Cl substituting for N (site 2 of 4) in W6MoN7 (P-6m2) (4.76% Cl) was studied in r²SCAN, where its lattice constant a equals 2.870 Å, its lattice constant c equals 20.56 Å, its mean distance from the doped site to its 6 nearest neighbours equals 2.493 Å and its change in volume per atom equals 2.964 %.

Within PET-MAD-S 1.6 (machine-learned potential), AgIn (P-6m2) is found to have a volume of 20.7 Å³ per atom.

Within GGA-PBE, a neutral N-site vacancy (site 1 of 4) in AlB5N6 (R3) (calculated in a cell of 48 atoms) is found to have a computed widest gap near the Fermi level of 2.195 eV and a computed gap between filled and empty levels of 0.304 eV.

Within GGA-PBE, a nanosheet of ScGe2SbSe5 (remark: doubtful) is found to have an electron affinity of 5.41 eV.

Within GGA-PBEsol, the (110) surface of chalcopyrite Ga2PAs (I-42d) (17.7 Å film) is found to have a computed smallest direct gap of 1.146 eV. Experimentally, GaP0.5As0.5 (alloy, F-43m) has a smallest direct gap of 2.04 eV (polycrystal, 1e+17 carriers per cm³, 300 K, electroreflectance).

Within GGA-PBE, B3N2P(010) (Cm) (8.0 Å thick film) is found to have a work function of 5.70 eV.

Within r²SCAN, HfTiVMoO8 (P2) is found to have a density of states within about 0.4 eV of the Fermi level of 0.385 states/eV per atom, a spin polarisation near the Fermi level of 95.06 % and a largest spin moment on one atom of 1.591 μB.

ordered Hf0.8Ti0.2Se2 (C2/m) was studied in PET-MAD-S 1.6+D3(BJ) (machine-learned potential), where its energy of formation equals -1.49 eV per atom.

C on the N site (site 3 of 3) in In5AlN6 (P-4m2) (doped with 8.33% carbon) was studied in GGA-PBEsol (remark: doubtful: the moment doesn't fit the electron count, so bands are partly filled on this k-mesh), where its net spin moment of the cell equals 0.697 μB and its largest spin moment on one atom equals 0.172 μB.

Within mBJ, N on the O site (4-fold site) in Ba2ZrPbO6 (I4/m) (doped with 16.7% nitrogen) is found to have a computed gap between filled and empty levels of 1.739 eV.

Within GGA-PBE, Cs2Rb3KBr6 (Cmmm) is found to have a mean electron mass of 0.33 electron masses.

Within PET-OMat-S (machine-learned potential), B19 MoIr(100) (6.7 Å thick film) is found to have a surface energy of 2.46 J/m².

SnCd2Se2Te(11-20) (P3m1) (8.4 Å thick film) was studied in GGA-PBEsol, where its surface energy equals 0.37 J/m².

Within GGA-PBE, PbCdTe2 (R-3m) (remark: without LO-TO splitting) is found to have a top optical phonon of 107 cm⁻¹.

ordered In0.75Al0.25P (Pmm2) was studied in HSE06, where its computed band gap equals 1.64 eV. As measured, In0.75Al0.25P (alloy, P63mc) has a band gap of 2.05 eV (nanostructure, 300 K, cathodoluminescence).

In on the Sn site in ordered Sn0.5Ge0.5O2 (Pmn2_1) (site fraction 1/4) was studied in LDA (remark: doubtful), where its net spin moment of the cell equals 0.115 μB and its largest spin moment on one atom equals 0.028 μB.

Within PBE+D3, a sheet of Ga2SeS (P-3m1) (2 layers) is found to have a computed smallest direct gap of 1.885 eV.

Within PBEsol+D3(BJ), Li on the Zn site in β-brass (CuZn) (doped with 12.5% lithium) (remark: doubtful: the k-mesh, or the interpolation on it, may be too coarse) is found to have a density of states within about 0.4 eV of the Fermi level of 0.273 states/eV per atom.

A nanosheet of BiSb3Te6 was studied in GGA-PBEsol, where its ionization potential equals 5.07 eV.

half-Heusler IrMnSb (F-43m) was studied in RPBE, where its density of states within about 0.4 eV of the Fermi level equals 0.461 states/eV per atom, its spin polarisation near the Fermi level equals 43.25 % and its largest spin moment on one atom equals 3.278 μB.

YCoC2(010) (Amm2) (11.3 Å thick film) was studied in GGA-PBE, where its surface energy equals 2.30 J/m².

A neutral C interstitial in BaPtSi3 (I4mm) (25-atom cell, μ_i = μ_i(pure element)) was studied in GGA-PBE (remark: doubtful: it includes the strain energy of another functional's geometry), where its defect formation energy equals 1.55 eV.

Within GGA-PBEsol, Sn3Ge2Si (P3m1) is found to have an energy of formation of 0.06 eV per atom.

The (010) surface of Sc2TiSiO7 (Cm) (8.6 Å film) was studied in WC, where its computed smallest direct gap equals 3.846 eV.

Within PET-MAD-S 1.6 (machine-learned potential), Ti2Ga(10-10) (P6_3/mmc) (7.7 Å thick film) is found to have a surface energy of 2.29 J/m².

Ag on the K site in perovskite KMgF3 (Pm-3m) (site fraction 1/7) was studied in GGA-PBEsol, where its substitution energy equals 4.33 eV.

Ca3SiO (Imma) was studied in GGA-PBEsol, where its lattice constant a equals 6.588 Å, its lattice constant b equals 9.333 Å, its lattice constant c equals 6.615 Å, its density equals 2.683 g/cm³, its mean distance to the nearest neighbour equals 2.485 Å and its mean distance from Si to its 12 nearest neighbours equals 3.304 Å. Experimentally, Ca3SiO (Imma) has a = 6.67, b = 9.43, c = 6.67 Å (powder X-ray diffraction, on the paper's own axes).

Na4TlCl4Br (R-3m) was studied in HSE06@PBE, where its computed widest gap near the Fermi level equals 4.320 eV and its computed gap between filled and empty levels equals 4.320 eV.

Within r²SCAN+rVV10, Bi on the Nb site in NbWSe4 (P-3m1) (doped with 25% bismuth) is found to have a density of states within about 0.4 eV of the Fermi level of 0.378 states/eV per atom.

Within r²SCAN, Ge on the B site in RbMgBO3 (P6_3/mmc) (site fraction 1/6) is found to have a computed widest gap near the Fermi level of 2.583 eV and a computed gap between filled and empty levels of 1.581 eV.

pyrite-type PtP2(001) (5.7 Å thick film) was studied in HSE06, where its computed band gap equals 1.03 eV.

Within r²SCAN+rVV10, Al2Ge2O7 (C2/c) is found to have a computed band gap of 4.20 eV.